| Formula | Space group | Case | observed | Functional | Remark | Result |
|---|---|---|---|---|---|---|
| Au | - | - | volume 16.96 Å³/atom (diffraction) | rSCAN | - | volume 17.7 Å3/atom |
| Pb3Hf2TiO9 | Pm | - | - | TPSS | - | E_form -2.55 eV atom⁻¹ |
| alpha-cristobalite-like CO2 | - | - | - | GW (G0W0@PBE) | - | calculated band gap 9.78 eV |
| AlSb | - | +1% uniaxial deformation along [111] | unstrained AlSb (F-43m): volume 28.86 Å³/atom (diffraction) | DFT (PBEsol) | - | volume 29.5 Å3/atom |
| AlV2O4 | Fd-3m | initial structure: Fd-3m | - | r2SCAN+rVV10 | - | calculated band gap 0.00 eV |
| Sr2HfSnO6 | I4/m | - | - | WC | doubtful: it includes the strain energy of another functional's geometry | E_form -2.88 eV atom⁻¹ |
| wurtzite GaAs | - | - | GaAs (zincblende, F-43m): band gap 1.43 eV | GW (G0W0@LDA) | - | calculated smallest direct gap 0.946 eV |
| ordered Cs2Hg0.5Cd0.5Te | R-3m | biaxial ε∥ = +1%, (0001) plane | - | DFT (PBE) | - | strain energy per atom 0.573 meV per atom; ⟨σ∥⟩ (tension positive) 0.232 GPa |
| Cs4AsF | R-3m | - | - | PBE+D3(BJ) | - | volume 41.5 Å3/atom |
| Ga2AlSbN2As2 | P3m1 | - | - | DFT (PBE) | - | mass per unit volume 5.427 g/cm3; mean NN distance 2.112 angstrom; cell parameter a 3.333 angstrom; c lattice constant 14.82 angstrom; average distance from the Sb site to its first coordination shell 2.277 angstrom |
| HfPtSiP | P4/nmm | - | - | DFT (PBEsol) | - | volume 15.6 Å3/atom |
| CeB6 | Pm-3m | -0.5% uniaxial strain along [111] | - | DFT (PBE) | doubtful | density of electronic states g(E) within roughly 0.2 eV on either side of the Fermi level 0.750 states/eV per atom; spin polarization near EF 68.24 % |
| SnCdSeTe | R3m | - | - | rVV10 | - | density of electronic states g(E) within roughly 0.2 eV on either side of the Fermi level 0.147 states/eV per atom; average electron speed at the Fermi level 4.578 10⁵ m/s |
| PtNiAl3 | P3m1 | +1.6% uniaxial deformation along [1-100], cell otherwise fixed | - | DFT (PBE) | - | mean NN distance 2.495 angstrom; shortest Al–X distance (X in the first shell) 2.467 angstrom; longest center-to-vertex distance in the Al coordination polyhedron 3.118 angstrom |
| InGaNAs | P3m1 | - | - | AM05 | - | DOS at EF 0.326 states/eV per atom; average electron speed at the Fermi level 3.898 10⁵ m/s |
| ZrNb2 | Fd-3m | - | - | PET-OMat-S (machine-learned potential) | - | Voigt–Reuss–Hill shear modulus 20.25 GPa; VRH-averaged elastic modulus E 57.79 GPa; elastic modulus C11 152.8 GPa; elastic modulus C12 120.5 GPa; elastic modulus C44 23.58 GPa; isotropic Poisson ratio (VRH) 0.427 |